First-principles data

Li₃TaSSe₃ in R3m, rhombohedral
functional: DFT (PBEsol)
elastic constant C33: 14.87 GPa
elastic constant C44: 10.11 GPa
Poisson's ratio (Hill average): 0.267
longitudinal speed of sound in a polycrystal: 2.313 km/s
transverse speed of sound in a polycrystal: 1.304 km/s
elastic Debye temperature: 140.2 K

Cu₂ZrTe₃ in C2/m, monoclinic, pressure: 8 GPa
functional: DFT (r2SCAN)
lattice constant a: 19.59 Å
lattice constant b: 3.923 Å
lattice constant c: 7.021 Å
density: 7.458 g/cm³
mean distance to the nearest neighbour: 2.576 Å
shortest distance from Zr to its first shell of neighbours: 2.747 Å

Ba₂NaAuO₄ in P4/mmm, tetragonal
functional: DFT (PBEsol)
volume: 16 Å³ per atom

GaAl2Sb3 in Pmn21
functional: hybrid DFT (HSE06)
calculated smallest direct gap: 1.649 eV

Mg₂ZrS₄ in C2/m, monoclinic
functional: DFT (PBEsol)
remark: doubtful
static permittivity: 25

CClF₃ in Cmc2₁, orthorhombic, pressure: 6 GPa
functional: HSE06+D3
lattice constant a: 6.456 Å
lattice constant b: 8.865 Å
lattice constant c: 4.311 Å
density: 2.812 g/cm³
mean distance to the nearest neighbour: 1.407 Å
shortest distance from F to its first shell of neighbours: 1.330 Å

AgBi₃S₆ in P1̄, triclinic, -0.8% uniaxial deformation along [010]
functional: optPBE-vdW
volume: 25 Å³ per atom

AlBN₂ in Pmc2₁, orthorhombic, pressure: 2 GPa
functional: PET-OMat-S (machine-learned potential)
mean lattice thermal conductivity at 300 K: 58.50 W/(m K)
mean lattice thermal conductivity at 300 K with a single isotope of each element: 59.40 W/(m K)

Sn₄SiGe₃ in P3m1, trigonal
functional: DFT (PBEsol)
lowest optical phonon at the zone centre (negative if imaginary): 35.96 cm⁻¹

Be₂CdZn₃Te₆ in P3m1, trigonal
functional: optPBE-vdW
calculated smallest direct gap: 1.114 eV

Mg₃ZnO₄ in Pmm2, orthorhombic, +1.5% (001) biaxial strain
functional: PET-OMat-S (machine-learned potential)
energy relative to the unstrained cell: 2.675 meV/atom
mean in-plane stress, positive in tension: 2.441 GPa

Ti₄C₂SbTe in P6̄m2, hexagonal
functional: PET-OMat-S (machine-learned potential)
remark: without LO-TO splitting
top optical phonon: 555 cm⁻¹

cubic spinel CdIn₂O₄
functional: MGGAC
calculated smallest direct gap: 1.944 eV

Cs₂TiF₆ in Fm3̄m, cubic
functional: DFT (LDA)
energy of formation: -3.5 eV per atom

HfCoGa₅ in P4/mmm, tetragonal
functional: PET-OMat-S (machine-learned potential)
energy of formation: -0.4 eV per atom

KLaIn₂Br₆ in R3, rhombohedral, keeping the KYIn₂Br₆ lattice
functional: DFT (PBEsol)
lowest optical phonon at the zone centre (negative if imaginary): 29.10 cm⁻¹
mean electronic relative permittivity: 4.006
long-wavelength refractive index (mean over directions): 2.002
birefringence (extraordinary less ordinary index): -0.049

Ga5AlN6 in P3m1
functional: DFT (r2SCAN)
lattice constant a: 3.170 Å
lattice constant c: 15.46 Å
density: 5.673 g/cm³
mean distance to the nearest neighbour: 1.930 Å

Hf2Ru6B in Fm-3m, on the lattice of Nb2Ru6B
functional: DFT (PBEsol)
electron-phonon coupling constant λ: 0.936
electrons' mean free path at 300 K: 3.140 nm

CaMn₂P₂ in P2₁/m, monoclinic
functional: DFT (r2SCAN)
remark: doubtful
volume: 18 Å³ per atom

MgAsSe₃ in R3̄, rhombohedral
functional: rVV10
elastic constant C44: 8.86 GPa
highest zone-centre vibration of the computed cell: 277.3 cm⁻¹
Poisson's ratio (Hill average): 0.263

Sr₂PtCu₃ in R3̄m, rhombohedral, keeping the Sr₂PtPd₃ lattice
functional: DFT (r2SCAN)
density of states within about 0.2 eV of the Fermi level: 0.471 states/eV per atom
Drude plasma energy (mean over directions): 3.100 eV
Drude plasma energy (in the basal plane): 2.669 eV
Drude plasma energy (along c): 3.819 eV
resistivity times mean free path, ρλ (mean over directions): 23.55 10⁻¹⁶ Ω m²
resistivity times mean free path, ρλ (in the basal plane): 29.36 10⁻¹⁶ Ω m²

In₃Ga₃AlSb₇ in R3m, rhombohedral
functional: DFT (PBEsol)
lowest optical phonon at the zone centre (negative if imaginary): 21.57 cm⁻¹

SO₂ in P2₁2₁2₁, orthorhombic, shear strain of +1.5% between the [001] and [010] directions
functional: HSE06+D3
remark: without LO-TO splitting
top optical phonon: 1364 cm⁻¹
experiment: unstrained SO2 (Aea2): highest zone-centre phonon = 1322 cm⁻¹ (infrared absorption)

InGaPSb in Pmm2, orthorhombic
functional: DFT (r2SCAN)
lowest optical phonon at the zone centre (negative if imaginary): 33.58 cm⁻¹